With PBE0@PBE, we obtain for a (11-20)-oriented ordered Cd0.5Zn0.5Te surface [#160] (slab thickness = 9.0 Å) a VBM depth below vacuum of 6.1 eV.
With vdW-DF, we obtain for a two-dimensional structure of rhombohedral bismuth selenide (3-layer slab) a VBM depth below vacuum of 5.6 eV.
Calculations on a two-dimensional structure of lead sulfide with PBE yield a VBM depth below vacuum of 4.5 eV.
Calculations on a (11-20)-oriented B2AsSb surface [#156] (slab thickness = 3.6 Å) with PBEsol+D3(BJ) yield a VBM depth below vacuum of 5.2 eV.
Calculations on a (100)-oriented GaIn2P3 surface [#119] (slab thickness = 4.0 Å) with PBEsol yield a VBM depth below vacuum of 5.3 eV.
Calculations on a (110)-oriented Au2Cs2Br3Cl3 surface [#42] (slab thickness = 16.1 Å) with PBE (remark: doubtful: the k-mesh, or the interpolation on it, may be too coarse) yield a VBM depth below vacuum of 6.4 eV.
Calculations on a (010)-oriented ordered GaP0.8As0.2 surface [#8] (slab thickness = 7.9 Å) with PBE0@PBE yield a VBM depth below vacuum of 6.0 eV.
Calculations on the (11-20) surface of Zn4S3Se [P3m1] (9.5 Å film) with HSE06@PBE yield a VBM depth below vacuum of 6.6 eV.
Calculations on V_Te (q = 0) (6-fold site) in a sheet of antimony telluride (35-atom supercell) with HSE06 (remark: doubtful: the step to a band edge, which was taken from another method's bands, may not hold here) yield a VBM depth below vacuum of 4.5 eV.
Calculations on a two-dimensional structure of CaMg2Cl6 with PBE yield a VBM depth below vacuum of 8.4 eV.
Calculations on the (10-10) surface of CaMgS2 [R-3m] (4.5 Å film) with HSEsol yield a VBM depth below vacuum of 5.7 eV.
Calculations on a two-dimensional structure of molybdenum disulfide with HSE06 yield a VBM depth below vacuum of 6.3 eV.
Calculations on a (110)-oriented zinc-blende ZnS surface (slab thickness = 9.6 Å) with MS2 yield a VBM depth below vacuum of 6.3 eV. Measurements on it find an ionisation energy of 7.5 eV ((110) face, photoemission).
Calculations on Si_Bi in a sheet of bismuth telluroiodide (doped with 25% silicon, biaxially strained in-plane by +0.75%) with r²SCAN (remark: doubtful) yield a VBM depth below vacuum of 5.4 eV.
Calculations on a (0001)-oriented corundum-type indium oxide surface [#167] (slab thickness = 4.8 Å) with LDA yield a VBM depth below vacuum of 6.0 eV. In experiments on In2O3 (Ia-3), the ionisation energy is 8.15 eV.
Calculations on a two-dimensional structure of SnMgI4Br2 with PBE+D3 yield a VBM depth below vacuum of 6.6 eV.
With optB86b-vdW, we obtain for a two-dimensional structure of ordered In0.5Ga0.5Se [#186] (4-layer slab) (remark: doubtful) a VBM depth below vacuum of 5.2 eV.
With PBE, we obtain for a two-dimensional structure of H2Al2S3O (remark: doubtful) a VBM depth below vacuum of 4.9 eV.
With PBE+D3(BJ), we obtain for a two-dimensional structure of iridium(III) bromide [#12] (2-layer slab) a VBM depth below vacuum of 5.6 eV.
Calculations on a two-dimensional structure of orthorhombic chromium(II) iodide (number of layers: 1) with r2SCAN+rVV10 yield a VBM depth below vacuum of 4.9 eV.
Calculations on a (11-20)-oriented InAlYN3 surface [#156] (slab thickness = 9.7 Å) with PBEsol yield a VBM depth below vacuum of 3.8 eV.
Calculations on the (10-10) surface of Al6As5P [P31m] (18.1 Å film) with PBE yield a VBM depth below vacuum of 5.3 eV.
Calculations on a (110)-oriented aluminum antimonide surface [#216] (slab thickness = 6.5 Å) with HSEsol yield a VBM depth below vacuum of 5.3 eV. Measurements on it find an ionisation energy of 5.15 eV (single crystal, (110) face, photoelectric threshold).
With PBEsol, we obtain for the (001) surface of HfMoN2O2 [C2/m] (13.0 Å film) a VBM depth below vacuum of 7.1 eV.